Simulation summary

crystal & space group & system & theory & remark & result & lab value \\
\hline
BaCaSe2 & P4/mmm & - & evGW0@r2SCAN & - & computed electronic band gap 3.49 eV & - \\
MgHgS2 & Pmc21 & - & mBJ & - & conduction-band effective mass 0.29 m₀ & - \\
Mo & Im-3m & +1.6% biaxial strain in the (111) plane & r²SCAN & doubtful & strain energy per atom 10.68 meV/atom & - \\
GaIrMg & I4mm & under biaxial strain of -1% in the (001) plane & r²SCAN & - & cell volume per atom 15.0 Å3/atom & - \\
PtLi2Cu4 & I4/mmm & - & HSE06 & - & DOS within ~0.2 eV of E$_F$ 0.236 states/eV per atom & - \\
Cd$_3$Zn$_3$SeTe$_5$ & P3m1 & - & r²SCAN & - & cell volume per atom 30.8 Å3/atom & - \\
Zn5Hg2S6Se & Imm2 & - & evGW0@PBEsol & - & computed lowest direct bandgap 1.234 eV & - \\
wolframite-type MoMgO$_4$ & - & under biaxial strain of -1.2% in the (001) plane & HISS & - & computed electronic band gap 4.64 eV & unstrained MoMgO4 (C2/m): band gap 4.97 eV (single crystal, optical absorption edge) \\
InAl$_3$Se$_4$ & Pm$\bar{3}$m & -0.8% uniaxial strain parallel to [110] & HSE06 & without LO-TO splitting & maximum zone-center phonon frequency (no LO-TO splitting) 187 cm^-1 & - \\
LaBaTe$_2$ & R$\bar{3}$m & under biaxial strain of -1% in the (0001) plane & r2SCAN+D3(BJ) & - & DOS within ~0.2 eV of E$_F$ 0.492 states/eV per atom; mean Fermi velocity ⟨v$_F$⟩ 5.379 10⁵ m/s; strain energy per atom 1.336 meV/atom; average of the two in-plane principal stresses (tension taken as positive) -0.573 GPa & - \\
TiSrO$_3$ & R$\bar{3}$ & +3% biaxial strain in (10$\bar{1}$0), no Poisson relaxation & r²SCAN & without LO-TO splitting & maximum zone-center phonon frequency (no LO-TO splitting) 672 cm^-1 & unstrained TiSrO3 (cubic perovskite, Pm-3m): highest zone-centre phonon 546 cm⁻¹ (earlier experimental reports) \\
Pt$_2$RhSc & P4/mmm & -1% uniaxial strain parallel to [100] & revTPSS & - & DOS within ~0.2 eV of E$_F$ 0.791 states/eV per atom; mean Fermi velocity ⟨v$_F$⟩ 4.436 10⁵ m/s; strain energy per atom 1.145 meV/atom; σ (uniaxial, tension positive) -2.186 GPa & - \\
MgCd3O4 & P-43m & -1.5% uniaxial strain along [110] & MACE-MPA-0+D3(BJ) (machine-learned potential) & without LO-TO splitting & maximum zone-center phonon frequency (no LO-TO splitting) 499 cm^-1 & - \\
HfZn$_2$O$_4$ & C2/m & under biaxial strain of +1% in the (010) plane & PBEsol & - & strain energy per atom 1.913 meV/atom; average of the two in-plane principal stresses (tension taken as positive) 2.426 GPa & - \\
Sr$_2$Ca$_2$Mg$_2$P$_2$BiSb & Cm & - & HSE06 & - & cell volume per atom 29.0 Å3/atom & - \\
HfSrN$_2$ & P4/nmm & - & PET-OMat-S (machine-learned potential) & - & formation enthalpy -1.47 eV atom⁻¹ & - \\